- B20 FeSi, uniaxial strain ε = -1.5% along [111]: GGA-PBEsol lowest optical phonon at the zone centre (negative if imaginary) 214.0 cm⁻¹
- trigonal Te in #152, biaxial ε_∥ = +0.75%, (11-20) plane: PET-MAD-S 1.6+D3(BJ) (machine-learned potential) lowest optical phonon at the zone centre (negative if imaginary) 84.65 cm⁻¹
- monoclinic Cu2H2OS in #6, uniaxial strain ε = -2.4% along [010]: r2SCAN+rVV10 computed smallest direct gap 0.234 eV
- Li2VNbO6 in R-3: GGA-PBEsol hole mass (harmonic mean over directions) 0.692 m_e
- orthorhombic ordered AlP0.25As0.75 in #25, biaxial ε_∥ = +2.25%, (001) plane: r²SCAN hole mass (harmonic mean over directions) 0.278 m_e, energy relative to the unstrained cell 8.377 meV/atom, mean in-plane stress, positive in tension 2.623 GPa
- cubic Na3PS4: GGA-PBEsol lattice constant a 6.918 Å, density 2.289 g/cm³, mean distance to the nearest neighbour 2.349 Å, shortest distance from S to its first shell of neighbours 2.063 Å, longest distance from S to its first shell of neighbours 2.063 Å [lab value: a = 6.978 Å (powder), density = 2.2 g/cm³ (cubic, approximate value)]
- Mn2SO4 in P2/c, on the lattice of Zn2SO4: revPBE largest spin moment on one atom 4.293 μB
- monoclinic ordered GeS0.25Se0.75 in #6: rev-vdW-DF2 computed band gap 0.73 eV [lab value: GeS0.25Se0.75 (alloy, Pnma): band gap = 1.27 eV (nanostructure, diffuse reflectance)]